With vdW-DF-cx, we obtain for trigonal HfSn3S8 [P3m1, No. 156] a calculated Eg^dir of 1.607 eV.

With HSEsol, we obtain for monoclinic Hf3Se4Te2 [C2/m, No. 12] a calculated Eg^dir of 0.726 eV.

Calculations on monoclinic MgLaCuAsP [Cm, No. 8] with hybrid DFT (HSE06) yield a calculated Eg^dir of 1.762 eV.

With DFT (r2SCAN), we obtain for monoclinic CH7N7O4 [Pc, No. 7] a calculated Eg^dir of 2.753 eV.

With OFR2, we obtain for orthorhombic C3H3BrO2 [Cmc2_1, No. 36] a calculated Eg^dir of 3.108 eV.

With DD-RSH-CAM, we obtain for orthorhombic Cd3STe2 [Imm2, No. 44] a calculated Eg^dir of 1.426 eV.

Calculations on monoclinic Cs4Pb4I3Cl9 [Pm, No. 6] (biaxial ε∥ = +1%, (100) plane) with hybrid DFT (HSE06) yield a calculated Eg^dir of 3.553 eV and a directional harmonic mean hole mass ⟨1/mh*⟩⁻¹ of 1.716 m_0.

Calculations on monoclinic AlGaO3 [C2/c, No. 15] (lattice parameters set to ScGaO3 values) with hybrid DFT (HSE06) yield a calculated Eg^dir of 3.607 eV. In experiments on AlGaO3 (alloy, R-3c), the band gap is 6.45 eV (film, XPS energy-loss onset).

Calculations on trigonal SrTa2O6 [P-31m, No. 162] (biaxial ε∥ = -1.2%, (10-10) plane) with r2SCANh yield a calculated Eg^dir of 5.833 eV. Experimentally, unstrained SrTa2O6 (orthorhombic, Pnma) has a band gap of 4.4 eV.

With TASK, we obtain for cubic LiLaNiSi [F-43m, No. 216] a calculated Eg^dir of 1.021 eV.

Calculations on monoclinic Na2PtO3 [C2/m, No. 12] with DFT-LDA yield a calculated Eg^dir of 1.582 eV.

Calculations on monoclinic Y6ScInN8 [P2/m, No. 10] (uniaxial ε_[100] = +1.6%, ε⊥ = 0) with evGW0@r2SCAN yield a calculated Eg^dir of 1.096 eV.

Calculations on orthorhombic LaTaN2O [Fmmm, No. 69] (biaxial ε∥ = +1%, (100) plane) with B3PW91 yield a calculated Eg^dir of 2.004 eV. In experiments on unstrained LaTaN2O (alloy, Imma), the band gap is 2.0 eV (optical measurement).

Calculations on R-Nb2O5 [C2/m, No. 12] (biaxial ε∥ = +1.5%, (100) plane) with DD-r2SCANH yield a calculated Eg^dir of 5.455 eV. Experimentally, unstrained Nb2O5 (orthorhombic, Pbam) has a band gap of 3.5 eV.

With WC, we obtain for orthorhombic MgTiO3 [Cmcm, No. 63] (lattice parameters set to MgSiO3 values) a calculated Eg^dir of 1.748 eV. Experimentally, unstrained MgTiO3 (R-3) has a band gap of 3.7 eV (298 K).

Calculations on NaF5 [I41/amd] with GW (G₀W₀@r2SCAN) yield a calculated Eg^dir of 2.262 eV and an optical transition energy (median) of 2.625 eV.

With r2SCAN+D4, we obtain for rhombohedral Sr3Bi2S4Te2 [R-3m, No. 166] a calculated Eg^dir of 1.379 eV.

Calculations on Al2BAs3 [Imm2] (+2.25% shear strain between [001] and [100]) with DFT-LDA yield a calculated Eg^dir of 0.892 eV.

With rVV10, we obtain for monoclinic POF [P2_1, No. 4] a calculated Eg^dir of 3.997 eV.

Calculations on monoclinic Sn2PtS6 [C2/m, No. 12] (biaxial ε∥ = -1%, (001) plane) with HSE06+D3 yield a calculated Eg^dir of 2.480 eV, an elastic strain energy of 1.406 meV atom⁻¹ and an average of the two in-plane principal stresses (tension taken as positive) of -0.884 GPa.

Calculations on TlPbI3 [Pnma] with DFT (r2SCAN) yield a calculated Eg^dir of 2.835 eV. Experimentally, TlPbI3 (Cmcm) has a band gap of 2.25 eV (single crystal).

Calculations on monoclinic TlAsP2S6 [P2_1, No. 4] with hybrid DFT (HSE06) yield a calculated Eg^dir of 3.175 eV.

With HSE06+D3, we obtain for C4S6 [P21/c] (-3% biaxial strain in the (010) plane) a calculated Eg^dir of 2.538 eV, an elastic strain energy of 1.001 meV atom⁻¹ and an average of the two in-plane principal stresses (tension taken as positive) of -0.237 GPa.

Calculations on C26H18N4Ni [Cmc21] (at 1.5 GPa) with DD-RSH-CAM yield a calculated Eg^dir of 2.794 eV.

With B3PW91, we obtain for rhombohedral YAgO2 [R-3m, No. 166] a calculated Eg^dir of 4.794 eV.

Calculations on orthorhombic Ti3Pt3Ge2Si [Imm2, No. 44] (biaxial ε∥ = +1.6%, (001) plane) with HLE17 yield a calculated Eg^dir of 1.021 eV.

Calculations on triclinic C5H9NO6S [P-1, No. 2] with HSE06+D3 yield a calculated Eg^dir of 4.642 eV.

With HSE06+D3(BJ), we obtain for monoclinic C4H2N10O7 [Pc, No. 7] (pressurized to 1.5 GPa) (remark: doubtful: the cell isn't fully relaxed) a calculated Eg^dir of 3.491 eV and a directional harmonic mean hole mass ⟨1/mh*⟩⁻¹ of 2.760 m_0.

With mBEEF, we obtain for AsS [C2/c] a calculated Eg^dir of 1.987 eV.

With DD-r2SCANH, we obtain for Mg3Hg2Se5 [I-4m2] (+0.75% biaxial strain in the (001) plane) a calculated Eg^dir of 1.614 eV.

With DFT (r2SCAN), we obtain for tetragonal Cs3TaO4 [I-42m, No. 121] a calculated Eg^dir of 3.719 eV.

With hybrid DFT (HSE06), we obtain for CaCu3InS4 [Ama2] a calculated Eg^dir of 2.026 eV and an optical transition energy (median) of 6.023 eV.